First-principles data

formula & symmetry & functional & V/N [Å³ per atom] & expt. \\
\hline
europium(II,III) sulfide & I-43d & HSEsol & 21.6 & volume 20.52 Å³/atom (diffraction) \\
CeNi2Al3 & P6/mmm & vdW-DF2 & 17.2 & - \\
ZrIrSn & P-62c & OFR2 & 18.9 & ZrIrSn (P-62m): volume 18.88 Å³/atom (diffraction) \\
FeSi-type manganese monosilicide & - & MS2 & 11.3 & volume 11.82 Å³/atom (diffraction) \\